Al<sub>2</sub>C<sub>3</sub> (C2/m, monoclinic) by GGA-PBEsol (remark: doubtful: it relaxed to a cell whose proportions differ from the given one's by over 8%) → compression modulus 168 GPa
HfS<sub>2</sub>Se<sub>2</sub>Ti (C2/m, monoclinic) by HSE → calculated VBM–CBM gap 0.62 eV
Mo<sub>2</sub>PSb (Pmn2<sub>1</sub>, orthorhombic) by AM05 → atomic volume 16.5 Å³ per atom
Cu<sub>4</sub>Pt (I4/m, tetragonal) by GGA-PBEsol → atomic volume 12.2 Å³ per atom
HgO<sub>4</sub>S (Pmn2<sub>1</sub>, orthorhombic) by HSE → calculated VBM–CBM gap 3.18 eV [observed: band gap = 4.13 eV (298 K, UV-Vis-NIR transmittance)]
CoFeNi<sub>2</sub> (P4/mmm, tetragonal), ε<sub>biax</sub> = -2% in the (001) plane by SCAN → net magnetization 1.46 μB/atom
MgScSn<sub>2</sub> (P4/mmm, tetragonal) by r2SCAN+D3(BJ)-ATM (remark: doubtful) → average Fermi velocity 6.335 10⁵ m/s
Al<sub>2</sub>CaO<sub>4</sub> (P2<sub>1</sub>/m, monoclinic), -2.4% [100] uniaxial strain by B1WC → calculated VBM–CBM gap 6.56 eV
Ti<sub>5</sub>Zr (P-62m, hexagonal), at the lattice parameters of Ti<sub>5</sub>Ta by SCAN+rVV10 → near-Fermi-level density of states (DOS, window half-width ≈ 0.2 eV) 0.996 states/eV per atom
S<sub>2</sub>Ti (P4<sub>2</sub>/mnm, tetragonal), P = 6 GPa by HISS → atomic volume 18.3 Å³ per atom [observed: S2Ti (C2/m) at ambient pressure: volume = 39.12 Å³/atom (diffraction)]
As<sub>3</sub>BaW (C2/m, monoclinic), P = 4.5 GPa by GGA-PBEsol → lowest q = 0 optical phonon frequency ν<sub>opt</sub> (minus sign if imaginary) 55.37 1/cm
Br<sub>3</sub>Cs<sub>2</sub>F<sub>3</sub>KMo (Fmm2, orthorhombic) by GGA-PBEsol (remark: doubtful: the cell and its end members may not have kept one structure) → ΔH<sub>mix</sub> relative to Cs<sub>2</sub>KMoBr<sub>6</sub> (Fm-3m) and Cs<sub>2</sub>KMoF<sub>6</sub> (Fm-3m) 46.99 meV atom⁻¹